Computed values

Formula  Symmetry  Case  Theory  Remark  Result  experimental value
Ba2H2Br3Cl  Pm, no. 6  -  r2SCAN meta-GGA  -  elastic Debye temperature 161.8 K  -
NiRhAgCu3  I4/mmm, no. 139  -  r2SCAN meta-GGA  -  density of states within about 0.4 eV of the Fermi level 0.809 states/eV per atom; spin polarisation near the Fermi level -51.64 %; largest spin moment on one atom 0.795 μB; energy of mixing from Rh2AgCu3 and Ni2AgCu3 in the P4/mmm structure 0.925 meV/atom  -
TmNi4Au  F-43m, no. 216  cadmium on the gold site (Cd_Au), site fraction 1/4  HSE06 hybrid DFT  doubtful: it includes the strain energy of another functional's geometry  substitution energy -4.1 eV  -
TaNb2WS8  Pmm2  -  r²SCAN+D3(BJ)  -  calculated band gap 0.0 eV  -
CuTaO3  C2/m, no. 12  sulfur on the oxygen site (S_O) (next to 1 Cu and 2 Ta), 4.17% S doping  HSE06 hybrid DFT  -  calculated widest gap near the Fermi level 2.681 eV; calculated gap between filled and empty levels 2.681 eV  undoped CuTaO3 (R-3c): band gap 2.23 eV (powder, diffuse reflectance)
Tl3Cd2I7  Pbam  (010) surface, 7.4 Å film  r2SCAN meta-GGA  -  electron affinity 3.4 eV  -
L12 CrCo3  -  -  r2SCAN meta-GGA  doubtful  Poisson's ratio (Hill average) 0.155  -
Ti2NbGe2  P4/mbm  (100) surface, 6.8 Å film  HSE06 hybrid DFT  -  work function 4.1 eV  -